First-principles data

As measured, SiC (3C (zinc blende), F-43m) at ambient pressure has a highest zone-centre phonon of 797.5 cm⁻¹ (292 K, FTIR reflectance). PBE gives 3C-silicon carbide (F-43m) (at 7.5 GPa) (remark: without LO-TO splitting) a top zone-centre optical mode of 807 1/cm. PBEsol gives zirconium carbide (P6_3mc) (lattice parameters set to SnC values) (remark: without LO-TO splitting) a top zone-centre optical mode of 649 1/cm. In experiments on Si3N4 (P63/m) at ambient pressure, the highest zone-centre phonon is 1047 cm⁻¹ (Raman). PBEsol gives β-silicon nitride (at 3 GPa) (remark: without LO-TO splitting) a top zone-centre optical mode of 1055 1/cm. PBE gives pyrochlore Hg2Nb2O7 (+1% biaxial strain parallel to (001)) (remark: without LO-TO splitting) a top zone-centre optical mode of 853 1/cm. Experimentally, unstrained GaSb (zinc blende, F-43m) has a highest zone-centre phonon of 225.6 cm⁻¹ (Raman scattering). r2SCAN predicts that gallium antimonide (P6_3mc) (lattice parameters set to InSb values) (remark: without LO-TO splitting) has a top zone-centre optical mode of 173 1/cm. Measurements on Si0.5Ge0.5 (diamond-type random alloy, Fd-3m) find a highest zone-centre phonon of 490 cm⁻¹ (film, 300 K, Raman scattering). Tersoff (force field) predicts that zinc blende SiGe (+1% biaxial strain parallel to (001)) (remark: without LO-TO splitting) has a top zone-centre optical mode of 445 1/cm. PET-MAD-S 1.6 (machine-learned potential) gives Sn2CGe (Pmn21) (remark: without LO-TO splitting) a top zone-centre optical mode of 558 1/cm. PBE gives Sc3InN4 (C2/m) (remark: without LO-TO splitting) a top zone-centre optical mode of 596 1/cm. PBE gives zirconium monosilicide (Fm-3m) (lattice parameters set to ZrAs values) (remark: without LO-TO splitting) a top zone-centre optical mode of 328 1/cm. r2SCAN predicts that Cd5S3Se2 (R3m) (-1% biaxial strain parallel to (0001)) (remark: without LO-TO splitting) has a top zone-centre optical mode of 295 1/cm. Experimentally, SnO2 (rutile, P42/mnm) has a highest zone-centre phonon of 782 cm⁻¹ (single crystal, B2g, Raman active). PBE predicts that tin dioxide (P3_121) (remark: without LO-TO splitting) has a top zone-centre optical mode of 753 1/cm. PBEsol predicts that InAl2Sb3 (P3m1) (remark: without LO-TO splitting) has a top zone-centre optical mode of 317 1/cm. PBE gives GaAlP2 (R3m) (-1.5% biaxial strain parallel to (0001)) (remark: without LO-TO splitting) a top zone-centre optical mode of 452 1/cm. PBE gives PbTi2SnO6 (P4/mmm) (at 12 GPa) (remark: without LO-TO splitting) a top zone-centre optical mode of 754 1/cm. MACE-MPA-0 (machine-learned potential) gives CaSc2ZrO6 (R32) (remark: without LO-TO splitting) a top zone-centre optical mode of 690 1/cm. MACE-MPA-0 (machine-learned potential) gives SrMgCuBi2 (P3m1) (remark: without LO-TO splitting) a top zone-centre optical mode of 239 1/cm. PBE gives SnSi5 (Imm2) (remark: without LO-TO splitting) a top zone-centre optical mode of 494 1/cm. MACE-MPA-0 (machine-learned potential) gives Ti2Mo3Ni (Cm) (remark: without LO-TO splitting) a top zone-centre optical mode of 234 1/cm. LDA predicts that a freestanding sheet of lead(II) oxide (remark: doubtful: the cell isn't fully relaxed; without LO-TO splitting) has a top zone-centre optical mode of 501 1/cm. PET-OMat-S (machine-learned potential) gives In2Pb (Fd-3m) (remark: without LO-TO splitting) a top zone-centre optical mode of 166 1/cm. SevenNet-0 (machine-learned potential) predicts that MgHg2S2Se (P3m1) (remark: without LO-TO splitting) has a top zone-centre optical mode of 306 1/cm. MACE-MPA-0 (machine-learned potential) predicts that NaLiBi2O6 (R3) (remark: without LO-TO splitting) has a top zone-centre optical mode of 561 1/cm. PBEsol predicts that Li2InPb (Fm-3m) (remark: without LO-TO splitting) has a top zone-centre optical mode of 279 1/cm. PBE predicts that La2NP (R-3m) (-0.5% biaxial strain parallel to (0001)) (remark: without LO-TO splitting) has a top zone-centre optical mode of 349 1/cm.